DFT results

| Compound | Space group | System | Theory | Remark | Result | experiment |
|---|---|---|---|---|---|---|
| tetragonal Sc6O5N | P4/mmm | (001) facet | DFT-r2SCAN | - | surface energy γ 1.03 J/m2 | - |
| monoclinic V2O5 | C2/m | temperature: 300 | Boltzmann equation in PET-MAD, on a structure that the potential relaxed and DFT didn't | - | coherence fraction κC/κL at 300 K (MLIP, BTE) 13.67 %; τ_4ph⁻¹/τ_tot⁻¹ for heat-carrying phonons at T = 300 K (machine-learned potential, Boltzmann equation) 12.5 %; phonon mean free path at 50% cumulative lattice thermal conductivity at 300 K (BTE, machine-learning potential) 14.9 nm; phonon thermal conductivity along a at 300 K from the BTE with MLIP force constants 2.10 W/m-K; lattice thermal conductivity along the b axis at 300 K from the Boltzmann transport equation with a machine-learning potential 6.60 W/m-K; lattice thermal conductivity along [001] at 300 K obtained by solving the BTE with MLIP force constants 2.93 W/m-K | V2O5 (Pmmn): thermal conductivity 4.4 W/(m K) (298 K) |
| monoclinic K2SnSi3O9·H2O | P2_1/c | (10-2) facet | DFT-r2SCAN | - | surface energy γ 1.08 J/m2 | - |
| tetragonal Mo3Ta2 | I4/mmm | - | DFT-r2SCAN | - | formation energy -0.20 eV atom⁻¹ | - |
| tetragonal Zn2NaO2 | I4/mmm | - | DFT-r2SCAN | - | lowest plasma energy Ep over electric-field directions 2.72 eV; ωp,mid/ωp,max (principal values) 1; α_sol (flat surface) 43 %; visible light transmittance of a film 10 nm thick 95 %; localized surface plasmon resonance quality factor −ε1/ε2 at 633 nm 1.86; optical reflectivity at a wavelength of 633 nm 61 % | - |
| hexagonal Mg6Sr3Si5 | P6_3/m | (11-23) facet | DFT-r2SCAN | - | surface energy γ 0.85 J/m2 | - |
| monoclinic In4BaSe7 | Pc | - | HSEsol | - | computed direct gap Eg^dir 2.10 eV; computed Eg^SOC 2.01 eV; crystallographic density Dx 5.28 g/cc; decomposition energy ΔEd (compound minus competing phases) 37 meV per atom | - |
| tetragonal MgTb4As4Te | I-4 | - | DFT-r2SCAN | 4f moments left out | total magnetic moment per atom 0.00 Bohr magnetons per atom | - |
| tetragonal BeCu2GeTe4 | I-4 | - | perturbation theory (r2SCAN) | - | electronic dielectric constant supplied to AMSET 14.0 | - |
| cubic Mo7NbK8O24 | Pm-3m | - | DFT-r2SCAN | - | shear modulus μ 128 GPa; Young's modulus (Y) 319 GPa | - |
| LuYCo4 | F-43m | (111) surface | DFT-r2SCAN | - | surface energy γ 1.55 J/m2 | - |
| orthorhombic Pt4Cu2SiB2S10 | P222_1 | - | DFT-r2SCAN | - | formation energy -0.51 eV atom⁻¹ | - |
| rhombohedral VFeO3 | R-3 | - | r2SCAN+U | - | average volume per atom 10.1 Å³ per atom | - |
| monoclinic Ta2SnO6 | Cm | - | HSEsol | - | average volume per atom 13.6 Å³ per atom | Ta2SnO6 (Cc): volume 12.85 Å³/atom (diffraction) |
| trigonal SrLiPO4 | P31c | - | DFT-r2SCAN | without LO-TO splitting | highest-frequency Γ mode without LO–TO splitting 1144 cm^-1 | - |
| hexagonal Pd2CoLi | P-6m2 | - | DFT-r2SCAN | - | crystallographic density Dx 8.46 g/cc; decomposition energy ΔEd (compound minus competing phases) 143 meV per atom; E_coh per atom 3.74 eV atom⁻¹; D(EF) 0.56 per eV per atom | - |
| orthorhombic CuBiTe2 | Pnma | - | r2SCAN+rVV10 | - | average volume per atom 29.7 Å³ per atom | - |
| tetragonal HgTe2 | P-4m2 | - | r2SCAN+rVV10 | - | ωp,mid/ωp,max (principal values) 1; α_sol (flat surface) 35 %; visible light transmittance of a film 10 nm thick 26 %; localized surface plasmon resonance quality factor −ε1/ε2 at 633 nm 0.47; optical reflectivity at a wavelength of 633 nm 62 %; variation of reflectance R with polarisation at 633 nm 23 points | - |
| trigonal Cd2MgAs2 | P-3m1 | (10-11) facet | r2SCAN+rVV10 | - | ionisation energy 4.37 eV | - |
| Mg2HgSe3 | P3m1 | - | DFT-r2SCAN | - | shear modulus μ 16 GPa; Young's modulus (Y) 43 GPa | - |
| tetragonal GaGe2 | I4_1/amd | wavelength: 830, thickness: 10 | r2SCAN, from the optical spectrum | - | plasma frequency of the conduction electrons 4.72 eV | - |
| Be2GeS4 | I-4 | - | DFT-r2SCAN | - | 58.4 nm reflectivity calculated with time-dependent DFT 16.7 %; 30.4 nm reflectivity calculated with time-dependent DFT 0.29 %; 1/α at 58.4 nm (TDDFT) 15.5 nm; 1/α at 30.4 nm (TDDFT) 157.2 nm; ratio of the absorption depth at 30.4 nm to that at 58.4 nm 10.1 | - |
| triclinic Sc9Lu4Si2S11 | P-1 | (-212) facet | DFT-r2SCAN | - | surface energy γ 0.71 J/m2 | - |
| Ti2TaSb | P42/mmc | - | DFT-r2SCAN | the magnetic order is undecided | largest atom-resolved magnetic moment 0.54 Bohr magnetons; saturation magnetization 0.27 T; magnitude of the spin polarization at the Fermi level 31 %; energy change from FM to the most stable non-FM ordering 3.7 meV per magnetic atom | - |